DFT results

PBE+D3(BJ) gives TiZr3Se4Te4 in P3m1 a calculated bandgap energy of 0.00 eV.

PET-OMat-S (machine-learned potential) gives ClCsO3 in R3m, No. 160 (-0.75% biaxial strain in the (11-20) plane) a cell volume per atom of 21.2 Å^3/atom. As measured, unstrained ClCsO3 (R3m) has a volume of 19.67 Å³/atom (298 K, diffraction).

r2SCAN meta-GGA gives ordered GaP0.25As0.5Sb0.25 in P3m1, No. 156 a calculated bandgap energy of 0.00 eV.

DFT (PBEsol) gives ordered Ga0.2Al0.8Sb in Imm2, No. 44 a directionally averaged hole effective mass (harmonic mean) of 0.145 m0.

DFT (PBE) predicts that NbO4Si in Cmmm, No. 65 has a ρ of 5.181 g/cc, a mean NN distance of 1.840 Å, a cell length a of 6.472 Å, a b lattice parameter of 6.579 Å, a length of lattice vector c of 2.785 Å and an average nearest-neighbor distance at the 6-coordinate Nb site of 2.054 Å.

r2SCAN meta-GGA gives Ag3NbS4 (silver niobium sulfide) in P-43m, No. 215 (remark: without LO-TO splitting) a maximum zone-center phonon frequency (no LO-TO splitting) of 389 cm⁻¹.

r²SCAN+rVV10 gives PbCaHf2O6 (lead calcium hafnium oxide) in P4/mmm, No. 123 an effective mass of electrons of 0.69 m0.

MACE-MPA-0 (machine-learned potential) predicts that Co2GeLaSi in I4mm, No. 107 (-0.75% biaxial strain in the (110) plane) has a strain energy per atom of 1.329 meV per atom and an average in-plane normal stress (+ tensile, − compressive) of -1.731 GPa.

PET-MAD-S 1.6 (machine-learned potential) gives BaAl2HfO6 (barium aluminum hafnium oxide) in P4/mmm, No. 123 (at 10 GPa) (remark: without LO-TO splitting) a maximum zone-center phonon frequency (no LO-TO splitting) of 921 cm⁻¹.

r2SCAN meta-GGA predicts that a nanosheet of ZrMo2O8 (zirconium molybdenum oxide) has an effective mass of electrons of 0.66 m0.

MACE-MPA-0 (machine-learned potential) predicts that GaAl2As3 in P3m1 has a cell volume per atom of 23.5 Å^3/atom.

DFT (PBEsol) predicts that Cd4Mg2Se3Te3 in P3m1, No. 156 (-2.4% uniaxial strain along [11-20], other dimensions held) has a calculated bandgap energy of 0.35 eV.

PBE+D3(BJ) gives InAlO3 (indium aluminum oxide) in R3m, No. 160 an effective mass of electrons of 0.18 m0.

GFN1-xTB (tight binding) predicts that As5BGa4 in R3m, No. 160 has an incompressibility of 68 GPa.

PET-OMat-S (machine-learned potential) gives B2 CaTl (+2.25% shear strain between [001] and [110]) a lowest q = 0 optical phonon frequency ν_opt (minus sign if imaginary) of 112.5 cm⁻¹.

MACE-MPA-0 (machine-learned potential) predicts that NbMoN2 (niobium molybdenum nitride) in P-3m1, No. 164 (+1% uniaxial strain along [0001]) has a cell volume per atom of 10.5 Å^3/atom.